compound	space group	system	measured	functional	remark	ω_max(Γ) [1/cm]
tetragonal Bi2GeTe4	I-4m2	-	Bi2GeTe4 (R-3m): highest zone-centre phonon 159.8 cm⁻¹ (single crystal, 4 K, Raman scattering)	MACE-MPA-0 (machine-learned potential)	without LO-TO splitting	106
trigonal BaCaSi4	P-3m1	lattice parameters set to BaSrSi4 values	-	DFT-PBE	without LO-TO splitting	385
rock-salt SeSr	-	-	zone-centre TO phonon 141 cm⁻¹	rSCAN	without LO-TO splitting	137
orthorhombic Al3AsSb2	Imm2	-	-	PET-OMAD-S (machine-learned potential)	without LO-TO splitting	338
C15 TaV2	Fd-3m	under biaxial strain of +2.4% in the (001) plane	-	DFT-PBE	without LO-TO splitting	350
cubic AlLaO3	-	under biaxial strain of +0.75% in the (001) plane	-	BLYP+D4	without LO-TO splitting	669
4H-Ge	-	under biaxial strain of -2% in the (0001) plane	unstrained Ge (diamond type, Fd-3m): highest zone-centre phonon 301 cm⁻¹ (Raman scattering)	Tersoff (force field)	without LO-TO splitting	348
hexagonal BInNP	P-6m2	-	-	PBE+D3(BJ)	without LO-TO splitting	744
orthorhombic GeSi3	Pmn2_1	-	Si0.75Ge0.25 (diamond-type random alloy, Fd-3m): highest zone-centre phonon 502 cm⁻¹ (film, 300 K, Raman scattering)	DFT-PBEsol	without LO-TO splitting	494
rhombohedral Co3GeSi4	R3	-	-	MACE-MPA-0 (machine-learned potential)	doubtful: it relaxed to a cell whose proportions differ from the given one's by over 8%; without LO-TO splitting	363
rhombohedral AsClCuLa	R3m	-	-	PET-MAD-S 1.6 (machine-learned potential)	without LO-TO splitting	318
monoclinic Ge2MgN4Sn	Cm	-	-	PET-MAD-S 1.6 (machine-learned potential)	without LO-TO splitting	856